Computed values

M'-YTaO₄ [P2/c], +1.5% shear deformation between [010] and [100] / r²SCAN / elastic strain energy 0.640 meV/atom / shear stress 1.113 GPa
tetragonal Ca₆MgCd₃Al₂ intermetallic [I4mm] / SevenNet-0 (machine-learned potential) / wavenumber of the lowest-lying optical phonon at the Brillouin zone centre (negative if imaginary) -77.77 cm^-1
tetragonal Cs₂Sr₂PBi [P4mm], (100)-plane biaxial strain: +3% / SevenNet-l3i5 (machine-learned potential) / elastic strain energy 8.423 meV/atom / direction-averaged in-plane stress σ_ip (positive for tension) 0.902 GPa
rhombohedral sodium manganese tin iodide Na₂MnSnI₆ [R3] / HSE / mass density 4.310 g/cm3 / nearest-neighbor distance averaged over all atoms 3.007 Å / lattice parameter a 7.869 Å / unit-cell parameter c 21.14 Å / mean distance between the iodine site and the 4 closest atoms 3.148 Å
zinc-blende BeO / GGA-PBEsol / polycrystalline shear wave velocity 7.130 km s⁻¹ / elastic Debye temperature θ_D 1234 K [measured: BeO (P63mc): transverse speed of sound 7.41 km/s (298 K), Debye temperature 1173 K (approximate)]
tetragonal sodium lanthanum tin oxide NaLaSnO₄ [P4/nmm] / MACE-MPA-0 (machine-learned potential) / compression modulus 102 GPa
tetragonal Fr₂MnI₂Cl₄ [I4/mmm], +1% equibiaxial strain in (001), other strain components zero / GGA-PBEsol (remark: without LO-TO splitting) / top zone-centre optical mode 338 cm^-1
trigonal tin sulfide SnS [P3m1] / r²SCAN+rVV10 / E_form -0.45 eV atom⁻¹ [measured: SnS (Pnma): formation enthalpy -100 kJ/mol (298 K)]
rhombohedral Zr₂Ti₃Ir intermetallic [R3̄m] / SevenNet-0 (machine-learned potential) / Hill shear modulus 16.68 GPa / VRH-averaged elastic modulus E 48.18 GPa / elastic stiffness coefficient c11 149.7 GPa / elastic stiffness coefficient c12 127.8 GPa / elastic stiffness coefficient c13 136.3 GPa / elastic stiffness coefficient c33 248.2 GPa
tetragonal barium scandium oxide Ba₂Sc₂O₅ [P4/mmm], pressure: 6 GPa / HSE / atomic volume 14.9 Å³/atom
rhombohedral rubidium lutetium chloride Rb₃LuCl₆ [R3̄] / GGA-PBEsol / compression modulus 15 GPa
Zr2Ag3 [I4/mmm] / SevenNet-0 (machine-learned potential) / atomic volume 19.9 Å³/atom
orthorhombic strontium oxide SrO₂ [Immm], under uniaxial strain of -2% in the [100] direction / r²SCAN / calculated E_gap 2.54 eV
tetragonal gold tantalum niobium sulfide Au₆TaNbS₈ [P4̄m2] / r²SCAN+D3(BJ) / hole eff. mass (directional harmonic avg.) 0.507 m_0 / highest Γ-point phonon frequency of the simulation cell 379.7 cm^-1
tetradymite-type Hf₂PTe₂ / BEEF-vdW / elastic stiffness coefficient c33 28.43 GPa / elastic stiffness coefficient c44 9.48 GPa / Poisson's ratio (Voigt–Reuss–Hill average) 0.228
orthorhombic Y₃Au₂ intermetallic [Cmmm] / r²SCAN+SOC / atomic volume 26.6 Å³/atom [measured: Y3Au2 (P4/mbm): volume 25.38 Å³/atom (293 K, diffraction)]
EuGe2-type BaSi₂, under uniaxial strain of -2.4% in the [0001] direction / WC / atomic volume 24.3 Å³/atom [measured: unstrained BaSi2 (P-3m1): volume 25.20 Å³/atom (diffraction)]
rhombohedral KAgN₂S₆ [R3m] / HSE (remark: doubtful: it includes the strain energy of another functional's geometry) / alloy formation enthalpy from the R3m parent compounds KNS₃ and AgNS₃ 20.42 meV/atom
tetragonal PtNi₂Zn intermetallic [I4̄m2] / r²SCAN / atomic volume 12.4 Å³/atom
cubic barium lanthanum sulfide BaLa₂S₄ [Fd3̄m] / GGA-PBEsol / ε_s 13.3
Sc4AsSe3 [Cmmm], +1% biaxial strain in the (001) plane / r²SCAN / atomic volume 20.7 Å³/atom
tetragonal RuCoGa₂ intermetallic [P4/mmm] / WC / calculated E_gap 0.00 eV
orthorhombic Sr₂AgGa intermetallic [Amm2] / mBEEF / atomic volume 32.3 Å³/atom
10H-SiC [P3m1], +1% biaxial strain in the (10-10) plane, other dimensions held / LAK / calculated E_gap 2.72 eV [measured: unstrained SiC (2H, P63mc): band gap 3.3 eV (indirect)]